Computed values

We ran RPBE+D3 on a free-standing 2D crystal of CdI2-type SnSe2 (4-layer) and found that its ionization potential is 5.8 eV.
We ran HSEsol on a thin (001)-oriented layer of InI (thickness t ≈ 12 Å) and found that its ionization potential is 5.5 eV.
We ran optB88-vdW on the (010) surface of SnSi3 [Fmm2] (9.6 Å film, hydrogen-capped) and found that its ionization potential is 4.7 eV.
When the (010) surface of InGaAlP3 [Cm] (6.0 Å film) is calculated with revPBE+D3(BJ), the ionization potential is 5.5 eV.
We ran PBE+D3 on Sr2Cl2BrI(11-20) surface [#160] (d_slab = 7.2 Å) and found that its ionization potential is 5.8 eV.
We ran HSE06@PBE on a thin (110)-oriented layer of BaCl2 (approx. thickness 10 Å, Ca instead of the outermost Ba) and found that its ionization potential is 7.5 eV.
When a free-standing 2D crystal of Bi4Sb2Te9 [#12] (thickness 1 layer) is calculated with PBE+D3(BJ), the ionization potential is 5.1 eV.
We ran DFT (PBEsol) on KLiAu2S2(010) surface [#38] (d_slab = 8.8 Å) (remark: doubtful: the cells may differ in a second way, such as a distortion that only some of them made, so their differences needn't come from the stated change) and found that its ionization potential is 4.6 eV.
We ran r2SCAN+D3(BJ)-ATM on ScInN2(110) surface [#123] (d_slab = 6.9 Å) and found that its ionization potential is 3.8 eV.
When the (110) surface of zinc-blende CdTe [F-43m] (9.1 Å film) is calculated with DFT-LDA, the ionization potential is 5.4 eV. As measured, it has an ionisation energy of 5.8 eV ((110) face).
We ran PW91 on a free-standing 2D crystal of WMoSeTe3 [#12] (thickness 1 layer) (remark: doubtful) and found that its ionization potential is 4.9 eV.
When In3P2As(100) surface [#119] (d_slab = 4.3 Å) is calculated with PBE+D3(BJ), the ionization potential is 5.2 eV.
When a thin (10-10)-oriented layer of AlAs (thickness t ≈ 14 Å) is calculated with DFT-LDA, the ionization potential is 5.5 eV.
We ran rSCAN on InCl(001) surface [#63] (d_slab = 11.2 Å) and found that its ionization potential is 5.3 eV.
When a sheet of Bi2Sb2Se3S3 [Cm] (1 layer) is calculated with PBE+D3(BJ) (remark: doubtful), the ionization potential is 5.9 eV.
We ran HSE06@PBE on B3 MgTe(110) surface (d_slab = 11.5 Å) and found that its ionization potential is 6.3 eV.